[MACE-MPA-0 (machine-learned potential)] Rb4HIBr2 in P2/m (remark: without LO-TO splitting): highest optical phonon frequency at Γ = 421 cm^-1
[SOGGA] Hg2Mg4SeTe5 in P3m1: volume per atom = 32.5 Å^3/atom
[PET-MAD-S 1.6 (machine-learned potential)] Sc2Pd2HgAu in Amm2: compression modulus = 106 GPa
[PBEsol] Sr4SnTe5 in I4/mmm, uniaxially strained by -1.5% along [001]: calculated energy band gap = 0.83 eV
[r2SCAN] GdCuO2 in P63/mmc, at 4.5 gigapascals: calculated energy band gap = 2.75 eV
[PBEsol] Mg3Rh2Au in Cmmm: compression modulus = 119 GPa
[vdW-DF3-opt2] ordered AlP0.8As0.2 in Imm2: hole effective mass m_h* harmonically averaged over directions = 0.442 m_0
[PBEsol] LiHfIrSn in F-43m: compression modulus = 158 GPa
[WC] LuSi2 in I41/amd: calculated energy band gap = 0.00 eV
[LDA] vacancy-ordered double perovskite rubidium hexachlorostannate in Fm-3m: calculated lowest direct band-gap energy E_dir = 2.296 eV; vs measured: optical gap = 4.42 eV (powder, diffuse reflectance)
[PBEsol] Sc2InF7 in Cmmm: θ_D^el = 412.0 K
[r2SCAN] BaMgCu in P4/nmm: density of electronic states g(E) within roughly 0.4 eV on either side of the Fermi level = 0.706 states/eV per atom
[LDA+U] AuCuGa2O4 in P-6m2: calculated lowest direct band-gap energy E_dir = 1.827 eV
[rVV10] CdSbO2F in P21/m, biaxially strained by +1% in the (100) plane, cell otherwise fixed: total energy per atom referenced to zero strain = 1.738 meV per atom, direction-averaged in-plane stress σ_ip (positive for tension) = 1.694 GPa
[r2SCAN] MgZnSnO4 in Imma: m_e* = 0.28 m_0
[PBEsol] ordered Sr0.5Ca0.5F2 in I41/amd: calculated energy band gap = 7.01 eV
[HSE06] TaVN2 in Pmm2 (remark: without LO-TO splitting): highest optical phonon frequency at Γ = 661 cm^-1
[HISS] Mg5Zr3 in I4/mmm: density of electronic states g(E) within roughly 0.2 eV on either side of the Fermi level = 0.745 states/eV per atom
[PET-OMat-S (machine-learned potential)] ScTiFe4 in F-43m: G_VRH = 70.48 GPa, isotropic Young's modulus in the Voigt–Reuss–Hill (VRH) scheme = 179.4 GPa, elastic constant C11 = 208.7 GPa, elastic constant C12 = 93.08 GPa, elastic constant C44 = 80.45 GPa, ν_VRH = 0.273
[r2SCAN] MnAl2 in P4/mmm (remark: without LO-TO splitting): highest optical phonon frequency at Γ = 376 cm^-1
[r2SCAN] B4P2AsSb in R3m: formation energy per atom = -0.07 eV atom⁻¹
[HSE06] ordered Ga0.2Al0.8Sb0.2As0.8 in Imm2, at 6 gigapascals: calculated energy band gap = 1.31 eV
[PBEsol] Ca3SnPb2Se6 in C2/m: compression modulus = 53 GPa
[r2SCAN] Au4ZrS4 in I-42m: density = 8.202 g/cm³, average nearest-neighbor distance = 2.509 angstrom, unit-cell edge length a = 5.962 angstrom, c lattice constant = 11.48 angstrom, mean distance between the gold site and the 4 closest atoms = 2.551 angstrom